First-principles data

When LaTaN2O in Fmmm (+0.75% biaxial strain in the (001) plane) is calculated with r²SCAN, the V/N is 13.3 Å³/atom.

We ran HSE06 on RbNaRhF6 in P312 and found that its magnetization M is 0.11 μB per atom.

We ran r²SCAN on rhombohedral Mn$_3$WO$_6$ in R$\bar{3}$ (uniaxial strain ∥ [11$\bar{2}$0]: -0.5%) (remark: not the ground state; doubtful) and found that its hole effective mass m$_h$* harmonically averaged over directions is 2.341 m_0.

When tetragonal La$_2$InGa in P4/mmm is calculated with HSE06, the enthalpy of formation is -0.63 eV atom⁻¹.

When cubic LaMn$_7$O$_{12}$ (P = 4 GPa) is calculated with r²SCAN, the density of states N(E) averaged over approximately E$_F$ ± 0.4 eV is 0.156 states/eV per atom, the degree of spin polarisation around E$_F$ is 99.66 % and the maximum spin magnetic moment on a single atom is 3.896 μB. As measured, LaMn7O12 (monoclinic quadruple perovskite I2/m, C2/m) at ambient pressure has an ordered moment of 3.86 μB (for Mn, 1.5 K, neutron powder diffraction).

When rhombohedral Zn$_2$HfGeO$_6$ in R3 is calculated with PBEsol, the V/N is 10.6 Å³/atom.

We ran rev-vdW-DF2 on monoclinic ReMoVSe$_5$Te in Cm (strained +1.8% in shear between [010] and [100]) and found that its E$_{strain}$ is 0.568 meV/atom and its τ is 0.482 GPa.

When Ba2Ir3Pt in C2/c is calculated with PET-OMat-S (machine-learned potential), the v$_t$ (polycrystal) is 1.807 km/s and the θ$_D$ from elastic constants is 218.0 K.

When tetragonal AgCo$_4$ in I4/m is calculated with PET-OMat-S (machine-learned potential), the isotropic shear modulus μ (Hill approximation) is 59.49 GPa, the E$_{Hill}$ is 158.8 GPa, the second-order elastic constant C$_{11}$ is 226.4 GPa, the second-order elastic constant C$_{12}$ is 111.2 GPa, the second-order elastic constant C$_{13}$ is 139.5 GPa and the second-order elastic constant C$_{33}$ is 204.9 GPa.

We ran r²SCAN on trigonal Cd$_2$Hg$_4$S$_3$Se$_3$ in P3m1 and found that its softest optical mode frequency at q = 0 (negative if unstable) is 16.12 cm-1.

When rhombohedral Ba$_6$Ni$_5$O$_{15}$ in R32 is calculated with r²SCAN, the lattice parameter a is 9.930 angstrom, the unit-cell parameter c is 12.74 angstrom, the volumetric mass density is 6.218 g/cm^3, the mean nearest-neighbor separation is 2.036 angstrom and the maximum first-shell bond length around barium is 3.031 angstrom. Experiment gives it a = 9.889, c = 12.867 Å.

We ran r2SCAN+rVV10 on tetragonal CdHg$_3$Te$_4$ in I$\bar{4}$2m ((100) biaxial strain, ε = +2%) and found that its V/N is 35.0 Å³/atom.